DFT results

Crystal  Symmetry  System  lab value  Theory  Remark  Result
Br1 Ca1 Sb1  Fmmm, #69  -  -  PBE  -  density of states N(E) averaged over approximately EF ± 0.2 eV 0.261 states/eV per atom
O5 Ti1 W1  Pm, #6  -  -  RPBE  -  density of states N(E) averaged over approximately EF ± 0.2 eV 0.078 states/eV per atom
HfZrTi2O8  Pm  -  -  r2SCAN  doubtful: it includes the strain energy of another functional's geometry  ΔEf -3.44 eV per atom
NaTl-type LiZn  Fd-3m  -  -  LDA  without LO-TO splitting  highest-frequency Γ mode without LO–TO splitting 468 cm-1
Co2 P2 Sr1  I4/mmm, #139  uniaxial [001] strain of -0.8%  -  PBE  -  density of states N(E) averaged over approximately EF ± 0.2 eV 0.678 states/eV per atom; spin polarization around the Fermi energy 31.50 %; highest spin magnetic moment among all atomic sites 0.349 μB
ordered Cd0.5Hg0.5Se  P3m1, #156  -  -  PBEsol  -  cell volume per atom 28.6 Å^3/atom
Ca1 O4 Sr1 V1  I4mm, #107  [001], [110] shear strain component = +6.75%  -  PBE  -  calculated band gap Eg 0.00 eV
Al2PAs  P3m1  +1% uniaxial strain along [11-20]  -  PET-OMat-S (machine-learned potential)  -  cell volume per atom 22.3 Å^3/atom
BiInSb4Te9  -  sheet, -1.6% biaxial strain in its plane  -  PET-MAD-S 1.6 (machine-learned potential)  -  E_strained − E_unstrained 3.617 meV/atom; average in-plane stress σ2D (+ tensile, − compressive) -1.169 N/m
B2 MgAg  Pm-3m, #221  -  bulk modulus = 65.5 GPa (beta', single crystal, 300 K, from single-crystal elastic constants)  PBEsol  -  B0 73 GPa
ordered Mg0.5Zn0.5Se0.25Te0.75  Fmm2, #42  -  -  PET-OMAD-S (machine-learned potential)  -  B0 43 GPa
Bi3 S6 Sb1  R3m, #160  -  -  PBE0  -  calculated minimum direct band gap 1.503 eV
KAlNCl  R3m  -  -  PBE+D3(BJ)  -  cell volume per atom 25.6 Å^3/atom
open-framework silicon (Si24)  -  -  bulk modulus = 91 GPa (powder, synchrotron X-ray diffraction in a diamond anvil cell)  r2SCAN  -  B0 84 GPa
C15 NbCr2  -  -  -  LDA (VWN)  -  density of states N(E) averaged over approximately EF ± 0.2 eV 1.137 states/eV per atom
Pd1 Pt1 Si2  Pmn21, #31  +1% (010) biaxial strain  -  PBEsol  -  density of states N(E) averaged over approximately EF ± 0.2 eV 0.260 states/eV per atom; E_strained − E_unstrained 2.529 meV/atom; mean biaxial stress (tension positive) 3.030 GPa